## V2C (Fd-3m)
SevenNet-0 (machine-learned potential) results
V/N: 10.9 Å³ per atom
experimental value: V2C (Pbcn): volume = 10.99 Å³/atom (diffraction)

## Si2CGe (Pmn21)
MACE-MPA-0 (machine-learned potential) results
remark: doubtful: it relaxed to a cell whose proportions differ from the given one's by over 8%
V/N: 14.7 Å³ per atom

## HfFeGe (hafnium iron germanide) (P6̄2m)
PBEsol results
V/N: 14.7 Å³ per atom

## CuGaO₂ (copper gallium oxide) (R3m)
PBEsol results
V/N: 11.8 Å³ per atom
experimental value: CuGaO2 (R-3m): volume = 11.32 Å³/atom (diffraction)

## zinc-blende GaSb (F-43m)
PET-MAD-S 1.6 (machine-learned potential) results
V/N: 28.9 Å³ per atom

## GeSnO₄ (P2₁/m)
PBEsol results
V/N: 12.2 Å³ per atom

## Se (Pm3̄m)
PBE+D3(BJ) results
V/N: 21.8 Å³ per atom
experimental value: Se (P21/c): volume = 30.28 Å³/atom (diffraction)

## intermetallic GdIr₃ (Pm3̄m)
PBEsol+U results
V/N: 16.3 Å³ per atom

## HgGaO₂ (mercury gallium oxide) (P4mm)
optB86b-vdW+U results
V/N: 14.8 Å³ per atom

## InAl₅N₆ (indium aluminum nitride) (Cm), -1.5% uniaxial deformation along [100]
PET-OMAD-S (machine-learned potential) results
V/N: 11.1 Å³ per atom

## Ag4SeTe (Pc), at 1.5 GPa
r2SCAN results
V/N: 21.3 Å³ per atom

## Cs₆OCl₄ (R3̄c), -2% biaxial strain parallel to (0001)
PET-OMat-S+D3(BJ) (machine-learned potential) results
V/N: 37.7 Å³ per atom
experimental value: unstrained Cs6OCl4 (R-3c): volume = 38.18 Å³/atom (diffraction)

## Al4As3N (P-43m)
GFN1-xTB (tight binding) results
V/N: 18.9 Å³ per atom

## InSb (indium antimonide) (R3̄m), under an applied pressure of 2 GPa
r2SCAN results
V/N: 26.2 Å³ per atom
experimental value: InSb (F-43m) at ambient pressure: volume = 33.85 Å³/atom (diffraction)

## Ru₇B₃ (ruthenium boride) (P6₃mc), +2% biaxial strain parallel to (101̄0)
r2SCAN results
V/N: 11.6 Å³ per atom
experimental value: unstrained Ru7B3 (P63mc): volume = 11.37 Å³/atom (diffraction)

## SnSiO₄ (Cmmm)
r2SCAN results
V/N: 9.8 Å³ per atom